DFT results

Within PBEsol, Nb2CN (space group P-3m1) (+2% biaxial strain in the (0001) plane) (remark: without LO-TO splitting) is found to have a top optical phonon of 713 cm⁻¹.
Within PBEsol, NbTaLi2O6 (space group R-3) (+1.5% uniaxial strain along [11-20]) is found to have an energy relative to the unstrained cell of 1.477 meV/atom and a uniaxial stress, positive in tension of 3.272 GPa.
Within RPBE, Sb2POCl (space group P4/nmm) is found to have a density of states within about 0.2 eV of the Fermi level of 0.181 states/eV per atom.
NiAs-type MoN (space group P63/mmc) (-4.5% uniaxial strain along [1-100]) was studied in PET-OMAD-S (machine-learned potential), where its volume equals 9.6 Å³ per atom. In experiments on unstrained MoN (P63mc), the volume is 10.01 Å³/atom (diffraction).
Gd2SeCl4 (space group C2/c) was studied in PBE+U, where its net moment equals 0.00 μB per atom.
Within B3LYP, SnSi3 (space group P3m1) is found to have a theoretical smallest direct gap of 1.373 eV.
Within PET-OMat-S (machine-learned potential), zinc-blende HgSe (space group F-43m) (+2.4% biaxial strain in the (001) plane) is found to have an energy relative to the unstrained cell of 3.986 meV/atom and a mean in-plane stress, positive in tension of 0.875 GPa.
cubic SrTiO3 (space group Pm-3m) (+0.5% uniaxial strain along [111]) was studied in SevenNet-l3i5 (machine-learned potential), where its energy relative to the unstrained cell equals 0.234 meV/atom and its uniaxial stress, positive in tension equals 1.224 GPa.
Within PBE, Co2LaAs2 (space group I4/mmm) (on the lattice of LaPd2As2) is found to have a net moment of 0.40 μB per atom. When unstrained Co2LaAs2 (I4/mmm) is measured, the saturation moment per atom is 0.2 μB (single crystal, 2 K, magnetization against field).
Within Tersoff (force field), WZ gallium arsenide is found to have a bulk modulus of 74 GPa. Measurements on GaAs (F-43m) find a bulk modulus of 78 GPa (single crystal, undoped, ultrasound).
AlBSb2 (space group R3m) (at 3 GPa) was studied in r2SCAN, where its volume equals 22.9 Å³ per atom.
beta-quartz germanium dioxide was studied in PBEsol, where its volume equals 16.7 Å³ per atom. In experiments on GeO2 (P42/mnm), the volume is 9.26 Å³/atom (diffraction).
Ba4P2FCl (space group C2/m) (-0.5% biaxial strain in the (010) plane) was studied in PBE+D4, where its volume equals 32.7 Å³ per atom.
SnCuO2 (space group P4mm) was studied in LDA, where its density of states within about 0.2 eV of the Fermi level equals 0.364 states/eV per atom and its mean Fermi velocity equals 3.596 10⁵ m/s.
Within vdW-DF-cx, a 2D sheet of TiZrHfSe6 (-2.4% biaxial strain in its plane) is found to have a work function of 5.38 eV.
RuTiSr2O6 (space group I4/m) was studied in WC, where its net moment equals 0.00 μB per atom.
Within LDA, YAuO2 (space group P63/mmc) (+1.5% biaxial strain in the (0001) plane) is found to have a mean electronic relative permittivity of 5.437, a long-wavelength refractive index (mean over directions) of 2.332 and a birefringence (extraordinary less ordinary index) of -0.073.
Within PBE, Co2Ru (space group C2/m) is found to have a volume of 11.9 Å³ per atom.
Within r2SCAN, α-quartz-type boron arsenate is found to have a density of 3.984 g/cm³, a mean distance to the nearest neighbour of 1.508 Å, a lattice constant a of 4.563 Å, a lattice constant c of 10.38 Å and a mean distance from the As site to its 4 nearest neighbours of 1.690 Å. Measurements on it find a density of 4.004 g/cm³ (high-pressure trigonal, quartz type, calculated from X-ray cell) and a = 4.562, c = 10.33 Å (quartz type).
Within PW91, strontium subnitride (space group R-3m) (+1.6% uniaxial strain along [0001]) is found to have a volume of 30.3 Å³ per atom.
bismuth antimonate (space group Cmmm) (+0.8% biaxial strain in the (001) plane) was studied in HSE06@PBE, where its theoretical band gap equals 1.92 eV.
Within MEAM (force field), hexagonal close-packed iridium is found to have a lowest optical phonon at the zone centre (negative if imaginary) of 144.2 cm⁻¹.
CdPbSSe (space group R3m) (at 1 GPa) was studied in PET-OMat-S (machine-learned potential), where its volume equals 24.8 Å³ per atom.
Ge2TeS (space group P4/mmm) was studied in PBEsol, where its density equals 5.579 g/cm³, its mean distance to the nearest neighbour equals 2.831 Å, its lattice constant a equals 4.003 Å, its lattice constant c equals 5.662 Å and its mean distance from the Ge site to its 6 nearest neighbours equals 2.831 Å.
Within PBEsol, Cr2As (space group P4/nmm) (+1% biaxial strain in the (001) plane) (remark: doubtful) is found to have a net moment of 0.00 μB per atom.
Within PET-OMAD-S+D3(BJ) (machine-learned potential), BiAgO2 (space group Pmc2_1) (+1% biaxial strain in the (001) plane) (remark: doubtful: it relaxed to a cell whose proportions differ from the given one's by over 8%) is found to have a volume of 14.5 Å³ per atom.
Within PBE, AlGa2P3 (space group C222_1) is found to have an energy of formation of -0.49 eV per atom.
lead metastannate (space group P4mm) was studied in r2SCAN (remark: doubtful), where its hole mass (harmonic mean over directions) equals 1.671 m_e.
Within r2SCAN, Zn4Ni3Pt (space group R3) (remark: doubtful: it includes the strain energy of another functional's geometry) is found to have an energy of formation of -0.20 eV per atom.
Within PBEsol, Ir2CoHfSi4 (space group Pm) is found to have an energy of formation of -0.63 eV per atom.
Within PBEsol, Al4O4TeSe (space group Cmmm) is found to have an energy of formation of -1.84 eV per atom.
Within PET-OMat-S (machine-learned potential), Pb2Sn6SSe5Te2 (space group Pm) is found to have an energy of formation of -0.41 eV per atom.